DFT results

Formula  Space group  System  Functional  Remark  Atomic volume [Å^3/atom]  observed
SnFe₂SrO₆  P4/mmm, tetragonal  -  PET-OMat-S (machine-learned potential)  -  11.8  -
Sc₃Li₂NaN₃Cl₃  Cm, monoclinic  +1.2% isotropic strain within the (010) plane  r2SCAN+rVV10  -  15.0  -
CoZrHfP  P2₁/m, monoclinic  ε_[100] = -1.5%, uniaxial  PET-OMat-S (machine-learned potential)  -  16.3  -
TiP-type ZrP  -  -  DFT-PBEsol  -  18.1  ZrP (Fm-3m): volume = 18.30 Å³/atom (diffraction)
Ba3ZrTi2O9  Amm2  -1% biaxial strain in the (001) plane  DFT-PBEsol  -  13.0  -
ZrNbO₄  P4/mmm, tetragonal  -  DFT-PBE  -  10.8  -
ordered PdSe₁.₅S₀.₅  P2₁, monoclinic  -  rev-vdW-DF2  -  20.9  -
FeCo3PtNi3  Pmm2  +2.4% uniaxial strain along [010]  DFT-PBEsol  -  11.4  -
NiCoFe₂  Pmmm, orthorhombic  -  EAM (force field)  -  11.4  -
mawbyite (H₂PbFe₂As₂O₁₀)  -  -  DFT (LDA)  doubtful  10.8  volume = 11.50 Å³/atom (diffraction)
Ba2SrTi3O9  P4mm  -1.6% biaxial strain in the (001) plane  PET-OMat-S (machine-learned potential)  -  13.2  -
TiSrO₃  P4mm, tetragonal  +0.8% isotropic strain within the (001) plane  DFT-r2SCAN  -  12.1  unstrained TiSrO3 (Pm-3m): volume = 11.91 Å³/atom (diffraction)
FeSi-type OsSi  P2₁3, cubic  -  DFT-PBEsol  -  13.3  volume = 13.22 Å³/atom (diffraction)
Rb₃Sb₂Cl₉  P321, trigonal  -  PET-OMAD-S (machine-learned potential)  -  32.1  -
zinc-blende ZnTe  -  +1.2% isotropic strain within the (001) plane  revPBE+D3(BJ)  -  27.8  unstrained ZnTe (F-43m): volume = 28.22 Å³/atom (diffraction)
Al3Ge2  P4/mbm  -  DFT-PBEsol  -  17.7  -